MgCdTi₂O₆ in #146 was studied in SevenNet-l3i5 (machine-learned potential), where its V/N equals 11 Å³ per atom.
Within r2SCAN+rVV10, h-BN in P63/mmc (-1.5% biaxial strain in the (0001) plane) is found to have a V/N of 9 Å³ per atom. Experimentally, unstrained BN (P63/mmc) has a volume of 9.04 Å³/atom (diffraction).
Within DFT (LDA), litharge (lead(II) oxide) ((001) biaxial strain, ε = -1%) is found to have a V/N of 19 Å³ per atom. Measurements on unstrained PbO (P4/nmm) find a volume of 19.64 Å³/atom (diffraction).
AgMoP₂Se₆ in #5 was studied in rev-vdW-DF2, where its V/N equals 24 Å³ per atom.
Within PET-OMat-S (machine-learned potential), Ni₄AuCuSn₂ in #166 ((0001) biaxial strain, ε = +3%) is found to have a V/N of 15 Å³ per atom.
Within DFT-PBEsol, CdHg₃Te₄ in #215 is found to have a V/N of 34 Å³ per atom.
MnFe₂Ni₃ in #47 was studied in PET-OMat-S (machine-learned potential), where its V/N equals 11 Å³ per atom.
antifluorite magnesium silicide was studied in r2SCAN+D3(BJ), where its V/N equals 21 Å³ per atom. In the lab, Mg2Si (Fm-3m) shows a volume of 21.22 Å³/atom (diffraction).
CdHgZn2Se4 in P3m1 (P3m1 order with 30% unlike pairs) was studied in PET-OMAD-S (machine-learned potential), where its V/N equals 25 Å³ per atom.
PbZrO3 in I4/mcm was studied in PET-OMat-S (machine-learned potential), where its V/N equals 14 Å³ per atom. When PbZrO3 (Pbam) is measured, the volume is 14.27 Å³/atom (100 K, diffraction).
Within DFT-PBE, TaW₃O₈ in #47 ((100) biaxial strain, ε = -0.75%) is found to have a V/N of 11 Å³ per atom.
Zr₂Ni in #140 was studied in PET-OMat-S (machine-learned potential), where its V/N equals 18 Å³ per atom. Experimentally, it has a volume of 18.47 Å³/atom (diffraction).
Within DFT-PBEsol, Y₂AlN₃ in #71 is found to have a V/N of 13 Å³ per atom.
Sc₆AlInN₈ in #10 (ε_[010] = +0.5%, uniaxial) was studied in PET-OMAD-S (machine-learned potential), where its V/N equals 11 Å³ per atom.
Within rigid-ion Morse (force field), BaZrO₃ (barium zirconate) in #140 is found to have a V/N of 15 Å³ per atom. Measurements on BaZrO3 (Pm-3m) find a volume of 14.73 Å³/atom (diffraction).
Within PET-OMat-S (machine-learned potential), Ta5Ti2Ru7 in P4/mmm (+1.5% biaxial strain in the (001) plane) is found to have a V/N of 16 Å³ per atom.